First-principles data

2H-SiC (P63mc), +1% biaxial strain in the (10-10) plane, other dimensions held
functional: HSE06@PBE
calculated E_g: 3.15 eV
measured: unstrained SiC (2H, P63mc): band gap = 3.2 eV

tetragonal AlIn (P4/mmm)
functional: GGA-PBEsol
calculated E_g: 0.00 eV

BeZnSeTe (R3m), -3% biaxial strain in the (0001) plane
functional: DFT-LDA
calculated E_g: 1.52 eV

rock-salt SrS (Fm-3m), +3.6% biaxial strain in the (001) plane
functional: GW (G0W0@LDA)
calculated E_g: 4.09 eV
measured: unstrained SrS (Fm-3m): band gap = 4.1 eV

SnSi5 (I-4m2), +3% biaxial strain in the (001) plane, other dimensions held
functional: B3LYP
calculated E_g: 1.54 eV

body-centered cubic lithium
functional: SCAN
calculated E_g: 0.00 eV
measured: band gap = 0 eV (bcc, a metal, no gap)

tetragonal InAlP2 (P-4m2)
functional: GGA-PBEsol
calculated E_g: 1.50 eV
measured: Al0.5In0.5P (alloy, F-43m): smallest direct gap = 2.69 eV (film, 5 K)

rock-salt calcium sulfide, at 2 GPa
functional: HSE06@PBE
calculated E_g: 3.42 eV
measured: CaS (Fm-3m) at ambient pressure: band gap = 4.41 eV

trigonal BaMg2Sb2 (P-3m1)
functional: WC+SOC
calculated E_g: 0.62 eV

orthorhombic boron nitride (BN) (Fmm2), at 4 GPa
functional: GW (G0W0@PBE)
calculated E_g: 4.34 eV
measured: BN (hexagonal, P63/mmc) at ambient pressure: band gap = 6.0 eV (direct)

CaF2-type PtGa2, +2% (110) biaxial strain, out-of-plane dimension fixed
functional: GGA-PBE
calculated E_g: 0.00 eV
measured: unstrained PtGa2 (CaF2 type, Fm-3m): band gap = 0 eV (a metal, no gap)

TaHfC2 (P-3m1), on the lattice of TaNbC2
functional: r²SCAN
calculated E_g: 0.00 eV